Calculated properties

monoclinic Al3GaSnAs2Se (Cm) / evGW0@r2SCAN / calculated band gap: 1.57 eV
hexagonal Ti4ZnC2S (P-6m2), in the unit cell of V4ZnC2S / r2SCAN+SOC / calculated band gap: 0.00 eV
Sr2Au2SSeF2 (P4mm) / hybrid DFT (HSE06) / calculated band gap: 1.33 eV
orthorhombic TiCu3 (Pmmn) / r2SCAN+D3(BJ)-ATM / calculated band gap: 0.00 eV
ScGe2 (Cmcm), +1% biaxial strain in the (001) plane / hybrid DFT (HSE06) / calculated band gap: 0.00 eV [observed: unstrained ScGe2 (Cmcm): band gap = 0 eV (a metal, no gap)]
orthorhombic CsRbLi2Zn2O4 (C222), ε_[001] = -2%, uniaxial / DSH / calculated band gap: 5.82 eV
tetragonal WPd2Ag (P4/mmm), -0.75% isotropic strain within the (001) plane / DFT-LDA / calculated band gap: 0.00 eV
zircon-type HfSiO4, under an applied pressure of 15 GPa / hybrid DFT (HSE06) / calculated band gap: 7.09 eV [observed: HfSiO4 (amorphous) at ambient pressure: band gap = 6.0 eV]
trigonal Zn6SSe4Te (P3m1) / hybrid DFT (HSE06) / calculated band gap: 1.41 eV
orthorhombic HfSn3Zr4O2 (Fmmm) / mBEEF / calculated band gap: 0.00 eV
HfZrNiS4 (Cm) / HISS / calculated band gap: 1.18 eV
Er3InO (Pm-3m) / hybrid DFT (HSE06) / calculated band gap: 0.00 eV
WTaMo4 (Cmmm) / hybrid DFT (HSE06) / calculated band gap: 0.00 eV
Ti3Pd (Pm-3n) / HISS+SOC / calculated band gap: 0.00 eV
rhombohedral Be3ZnSeTe3 (R3m) / HSEsol / calculated band gap: 2.18 eV
tetragonal Sr3La2O6 (I4/mmm) / HISS+SOC / calculated band gap: 3.67 eV
orthorhombic In2SbAsS6 (Pmn2_1) / DFT (r2SCAN) / calculated band gap: 1.37 eV
hexagonal ordered W0.5Mo0.5S2 (P-6m2) / HSE06+D3(BJ) / calculated band gap: 1.37 eV [observed: W0.5Mo0.5S2 (alloy, P63/mmc): band gap = 1.4 eV (photoluminescence at ambient conditions)]
Mg2GeO4 (Imma), at 4 GPa / hybrid DFT (HSE06) / calculated band gap: 5.01 eV [observed: Mg2GeO4 (spinel, Fd-3m): optical gap = 5.1 eV (film, spectroscopic ellipsometry)]
trigonal SnHfS2Se2 (P3m1), in the unit cell of SnPtS2Se2 / vdW-DF-cx / calculated band gap: 0.47 eV
trigonal Al5InAs6 (P-31m), ε_[1-100] = -2%, uniaxial / hybrid DFT (HSE06) / calculated band gap: 0.00 eV
SbNTe (P21/c), +1% biaxial strain in the (001) plane / HSE06+D3(BJ) (remark: doubtful: the cells may differ in a second way, such as a distortion that only some of them made, so their differences needn't come from the stated change) / calculated band gap: 1.14 eV
Ba3MgAg2 (P4/mmm) / DFT (PBEsol) / calculated band gap: 0.00 eV
tetragonal PdCuAsS (P4/nmm) / PBEsol+DMFT / calculated band gap: 0.00 eV